Simulation summary

Formula; Space group; Case; Method; Remark; Result; observed
Pb₂TiBiSe₆; R-3; -3% equibiaxial strain in (0001), other strain components zero; HSE06 hybrid DFT; -; density of states N(E) averaged over approximately EF ± 0.2 eV 0.343 states/eV per atom; -
In₃Se; Imm2; -; r2SCAN+SOC; -; "density of states N(E) averaged over approximately EF ± 0.2 eV 0.313 states/eV per atom; mean magnitude of the group velocity on the Fermi surface 9.152 10⁵ m/s"; -
Y2FeC; Immm; -; DFT-LDA; -; "density of states N(E) averaged over approximately EF ± 0.2 eV 0.875 states/eV per atom; mean magnitude of the group velocity on the Fermi surface 2.850 10⁵ m/s; spin polarization near EF 8.01 %; max. atomic spin moment ms 0.570 Bohr magnetons"; -
Ti₄Al₃; P6/mmm; +2% strain along [11-20], no Poisson relaxation; HSE06 hybrid DFT; -; "density of states N(E) averaged over approximately EF ± 0.2 eV 0.397 states/eV per atom; total energy per atom referenced to zero strain 5.315 meV per atom; uniaxial stress (+ tensile, − compressive) 5.135 GPa"; -
TaSiC₂; P-4m2; in the TiSiC₂ lattice; r2SCAN meta-GGA; -; "density of states N(E) averaged over approximately EF ± 0.2 eV 0.503 states/eV per atom; mean magnitude of the group velocity on the Fermi surface 4.246 10⁵ m/s"; -
AuCuO₂; R-3m; -; DFT-LDA; -; "density of states N(E) averaged over approximately EF ± 0.2 eV 0.489 states/eV per atom; mean magnitude of the group velocity on the Fermi surface 3.326 10⁵ m/s"; -
Sn2Cd2SeTe3; R-3m; on the lattice of Sn2Hg2SeTe3; r2SCAN meta-GGA; -; density of states N(E) averaged over approximately EF ± 0.2 eV 0.120 states/eV per atom; -
Zr3Co2Ga3; P-62m; -; DFT (PBEsol); -; density of states N(E) averaged over approximately EF ± 0.2 eV 0.562 states/eV per atom; -
V3MnIr4; Cmmm; -; r2SCAN meta-GGA; doubtful; "density of states N(E) averaged over approximately EF ± 0.2 eV 0.656 states/eV per atom; spin polarization near EF -20.16 %; max. atomic spin moment ms 3.323 Bohr magnetons"; -
SnTe₂; P6₃mc; -3% uniaxial deformation along [0001]; r2SCAN+D3(BJ); doubtful; density of states N(E) averaged over approximately EF ± 0.2 eV 0.345 states/eV per atom; -
RhCo₂Ru₂Al₅; P4/mmm; -; DFT (PBEsol); doubtful; density of states N(E) averaged over approximately EF ± 0.2 eV 0.489 states/eV per atom; -
MnN₂Se₂; P-3m1; ε_biax = +3% in the (0001) plane; vdW-DF2; -; "density of states N(E) averaged over approximately EF ± 0.2 eV 0.196 states/eV per atom; spin polarization near EF -60.29 %; max. atomic spin moment ms 2.961 Bohr magnetons"; -
La₂PtAs₂; P6₃/mmc; -; HSE06 hybrid DFT; -; density of states N(E) averaged over approximately EF ± 0.2 eV 0.094 states/eV per atom; -
NiAg₂Sn₃; P3m1; -; optPBE-vdW; -; density of states N(E) averaged over approximately EF ± 0.2 eV 0.547 states/eV per atom; -
Ta₄Mo; R-3m; -; WC; -; density of states N(E) averaged over approximately EF ± 0.2 eV 1.057 states/eV per atom; -
Ti5MoCu4; P4/mmm; -; DFT (PBEsol); -; "density of states N(E) averaged over approximately EF ± 0.2 eV 1.069 states/eV per atom; spin polarization near EF 2.01 %; max. atomic spin moment ms 0.610 Bohr magnetons"; -
NiAs-type NbS; P63/mmc; +1.5% uniaxial strain along [1-100]; LAK; -; "density of states N(E) averaged over approximately EF ± 0.2 eV 0.643 states/eV per atom; mean magnitude of the group velocity on the Fermi surface 5.558 10⁵ m/s"; -
VCd3; Pm-3m; -; r2SCAN+SOC; -; "density of states N(E) averaged over approximately EF ± 0.2 eV 0.676 states/eV per atom; max. atomic spin moment ms 2.709 Bohr magnetons; largest orbital moment magnitude on any atom 0.073 Bohr magnetons"; -
MgZnLa₂Sn₂; Immm; -; SOGGA; -; density of states N(E) averaged over approximately EF ± 0.2 eV 0.520 states/eV per atom; -
ordered Sc₃Te₀.₅Se₀.₅; Amm2; -; rMS-RPBEl; -; density of states N(E) averaged over approximately EF ± 0.2 eV 1.080 states/eV per atom; -
SrPt₂PbGe; P4/nmm; -; HSE12s+SOC; -; density of states N(E) averaged over approximately EF ± 0.2 eV 0.387 states/eV per atom; -
MnSn₂; I4/mcm; ε_biax = +1.2% in the (110) plane; optB88-vdW; -; "density of states N(E) averaged over approximately EF ± 0.2 eV 0.747 states/eV per atom; spin polarization near EF -22.80 %; max. atomic spin moment ms 2.805 Bohr magnetons"; unstrained MnSn2 (I4/mcm): ordered moment 2.33 μB (for Mn, neutron diffraction)
V₇Sn; I4/mmm; -; rev-vdW-DF2; -; density of states N(E) averaged over approximately EF ± 0.2 eV 1.308 states/eV per atom; -
A15 Mo₃Pt; -; pressurized to 20 GPa; DFT-LDA; -; density of states N(E) averaged over approximately EF ± 0.2 eV 0.879 states/eV per atom; -
PuPt; R-3m; -; PBEsol+SOC; not the ground state; "density of states N(E) averaged over approximately EF ± 0.2 eV 2.239 states/eV per atom; max. atomic spin moment ms 3.253 Bohr magnetons; largest orbital moment magnitude on any atom 1.054 Bohr magnetons; energy relative to the Cmcm phase 352.8 meV per atom"; -
V₂GaSi; P6₃/mmc; -; HSE06 hybrid DFT; -; density of states N(E) averaged over approximately EF ± 0.2 eV 0.562 states/eV per atom; -
Mg₃Lu₄Al; P4/mmm; -; HSE06 hybrid DFT; -; density of states N(E) averaged over approximately EF ± 0.2 eV 0.561 states/eV per atom; -
VNb2Si2C5; P3m1; -; WC; -; density of states N(E) averaged over approximately EF ± 0.2 eV 0.543 states/eV per atom; -
Ba₃Ga₄Ge₂; C2/m; ε_biax = +1.5% in the (001) plane; BEEF-vdW; -; density of states N(E) averaged over approximately EF ± 0.2 eV 0.434 states/eV per atom; -
Fe₄PtPdNi₂; Cmmm; pressurized to 10 GPa; HSE06 hybrid DFT; -; "density of states N(E) averaged over approximately EF ± 0.2 eV 0.405 states/eV per atom; spin polarization near EF -54.37 %; max. atomic spin moment ms 3.250 Bohr magnetons"; -
Pt2Ni3Pb4; P3m1; at 3 GPa; HSEsol; -; density of states N(E) averaged over approximately EF ± 0.2 eV 0.348 states/eV per atom; -
Pt₃Te₂; R32; ε_biax = +1.5% in the (11-20) plane; mBEEF; -; density of states N(E) averaged over approximately EF ± 0.2 eV 0.321 states/eV per atom; -